{"formula": "CsPtO6I", "sg": "P312", "xc": "DD-RSH-CAM", "theoretical minimum vertical band gap [eV]": 5.803}
{"formula": "ordered Mg0.75Zn0.25O", "sg": "Imm2", "case": "at 4 GPa", "xc": "DSH", "theoretical minimum vertical band gap [eV]": 6.318}
{"formula": "ordered Sc0.5Al0.5N", "sg": "P-4m2", "xc": "r²SCAN", "theoretical minimum vertical band gap [eV]": 3.352}
{"formula": "cesium strontium indium chloride (CsSrInCl6)", "sg": "P312", "xc": "PBEsol+D3(BJ)", "theoretical minimum vertical band gap [eV]": 3.853}
{"formula": "magnesium tin telluride (Mg2SnTe3)", "sg": "P-3m1", "xc": "HSE06", "remark": "doubtful: the gap is so narrow that the bands may be crossed or inverted", "theoretical minimum vertical band gap [eV]": 1.349}
{"formula": "antifluorite magnesium silicide", "case": "at 3 GPa", "xc": "HSE12s", "theoretical minimum vertical band gap [eV]": 2.690, "expt.": "Mg2Si (Fm-3m) at ambient pressure: smallest direct gap = 2.17 eV"}
{"formula": "OsPSb", "sg": "Pmn21", "case": "on the lattice of OsAsSb", "xc": "TASK", "theoretical minimum vertical band gap [eV]": 1.161}
{"formula": "HfZrS2Te2", "sg": "Cm", "case": "+2% biaxial strain in the (100) plane", "xc": "r²SCAN+D3(BJ)", "theoretical minimum vertical band gap [eV]": 0.658}
{"formula": "zinc hafnium oxide (Zn2HfO4)", "sg": "Fd-3m", "xc": "RS-DDH", "theoretical minimum vertical band gap [eV]": 4.994}
{"formula": "NaLuO2", "sg": "I41/amd", "xc": "LAK", "theoretical minimum vertical band gap [eV]": 4.661}
{"formula": "ordered Ga0.5Al0.5N", "sg": "R-3m", "case": "at 4 GPa", "xc": "LDA", "theoretical minimum vertical band gap [eV]": 2.843}
{"formula": "Ga2Al2PAs3", "sg": "P3m1", "xc": "PBE0", "theoretical minimum vertical band gap [eV]": 2.545}
{"formula": "YTaO4", "sg": "I41/amd", "case": "on the lattice of YVO4", "xc": "HSE06", "theoretical minimum vertical band gap [eV]": 6.417, "expt.": "unstrained YTaO4 (C2/c): band gap = 5.0 eV (transmittance)"}
{"formula": "In2Al5Sb4As3", "sg": "R3m", "case": "at 2 GPa", "xc": "HSE06", "theoretical minimum vertical band gap [eV]": 1.192}
{"formula": "potassium indium chloride (KInCl3)", "sg": "R3", "xc": "HSEsol", "theoretical minimum vertical band gap [eV]": 3.309}
{"formula": "lithium thallium bromide (Li3Tl2Br5)", "sg": "C2/m", "case": "-0.5% biaxial strain in the (001) plane", "xc": "DD-r²SCANH+SOC", "theoretical minimum vertical band gap [eV]": 5.000}